* Ag₂PdCs₂ (R-3m, rhombohedral): r2SCAN+rVV10 (remark: the magnetic order is undecided) net spin moment 0.06 μ_B/atom
* AlRhPr (Pnma, orthorhombic), (210) surface plane: r2SCAN meta-GGA work function Φ 3.45 eV
* Y₄TeS₂ (R-3m, rhombohedral): r2SCAN+D4 K0 73 GPa
* Sn₈Tl₇LiP₈S₃₂ (P1, triclinic): HSEsol ΔHf -0.46 eV per atom
* MoTi₄C₄ (I4/m, tetragonal), interstitial zinc atom: r2SCAN meta-GGA single-atom zinc binding energy in the host -2.35 eV, intercalation voltage for one added Zn atom -1.17 V, relaxation volume of one Zn interstitial 12.0 Å³, M_tot(host cell + one Zn atom) − M_tot(host cell) 0.00 μ_B
* Nb₈InGd₇O₃₂ (C2, monoclinic): r2SCAN meta-GGA K0 146 GPa
* GaHfRh₂ (I4/mmm, tetragonal), (100) surface plane: r2SCAN meta-GGA γ_surf 2.15 J/m2
* HfTiSb (Pnma), (210) surface: r2SCAN meta-GGA (remark: on (210), O next to Ti, H to Hf and Ti) dissociation barrier of adsorbed H₂O (r2SCAN) 0.34 eV, r²SCAN transition state energy for dissociative chemisorption of H₂O -0.539 eV
* CoTaB₂ (Pnma, orthorhombic), (210) surface plane: RPBE (remark: on (210), next to B, Co and Ta) activation barrier Ea for dissociating gaseous N₂ on the surface, calculated with the RPBE functional 0.49 eV, final-state energy EFS for N₂ dissociation (adjacent fragments, RPBE) -0.67 eV
* Al₂BaGe₂ (P-3m1, trigonal): r2SCAN meta-GGA average volume per atom 24.8 A^3/atom [observed: Al2BaGe2 (I4/mmm): volume = 23.56 Å³/atom (diffraction)]
* Al₂Mg₅ (Ibam, orthorhombic), (021) surface plane: r2SCAN meta-GGA work function Φ 3.92 eV
* NiGe (Pm-3m): r2SCAN meta-GGA average volume per atom 12.6 A^3/atom [observed: NiGe (Pnma): volume = 13.40 Å³/atom (diffraction)]
* NiAs-type TiSe: r2SCAN meta-GGA average volume per atom 18.1 A^3/atom [observed: volume = 17.06 Å³/atom (diffraction)]
* sinoite (Si₂ON₂), phosphorus replacing silicon: r2SCAN, against HSE06's band edges donor ionization energy ΔED from the conduction band edge 1.91 eV, energy of the defect's acceptor level (E_VBM = 0) 4.70 eV, ionization energy of the deepest defect level, measured from the nearer band edge 1.91 eV
* GaMgLiF₆ (P4₂nm, tetragonal), gap: HSE06, wavelength: 589, thickness: 500: an independent-particle absorption spectrum (r2SCAN+rVV10, shifted to HSE06's gap) calculated absorption onset relative to the band gap 0.36 eV, real part of the complex refractive index at 589 nm 1.42, birefringence at 589 nm 0.019
* Sn₃Pt₁₂Hf (P4/mmm, tetragonal): r2SCAN meta-GGA net spin moment 0.00 μ_B/atom
* LaScNi2Si2 (P-3m1): r2SCAN meta-GGA K0 115 GPa
* La5AuTe4 (I4/m), (310) surface: r2SCAN+rVV10 work function Φ 2.95 eV
* Ga₂Mn₃O₈ (C2/m, monoclinic), (110) surface plane: r2SCAN+U+rVV10 (remark: may be polar) γ_surf 1.52 J/m2
* Mo₂RuSe₄ (P-1, triclinic): r2SCAN+rVV10 density ρ 6.81 g/cc, energy relative to the most stable decomposition products -14 meV atom⁻¹, E_coh 4.87 eV per atom
* Cu2Al2Te3S (C2), neutral Cu vacancy, Cu-rich: r2SCAN meta-GGA formation energy 0.24 eV
* ScLa₃O₆ (R-3, rhombohedral): an optimally tuned hybrid (PBE-based, with a spin-orbit correction) calculated Eg^dir − Eg (optimally tuned hybrid) 0.00 eV
* delafossite RhPdO₂: r2SCAN meta-GGA density ρ 8.32 g/cc, energy relative to the most stable decomposition products -19 meV atom⁻¹, E_coh 4.53 eV per atom, N(EF) 0.15 per eV per atom
* CdIn4As4S (R3m), interstitial Na: a hydrogen-like model (on r2SCAN+rVV10's band mass) (remark: a hydrogen-like estimate) donor ionization energy ΔED from the conduction band edge 0.00 eV, ionization energy of the deepest defect level, measured from the nearer band edge 0.00 eV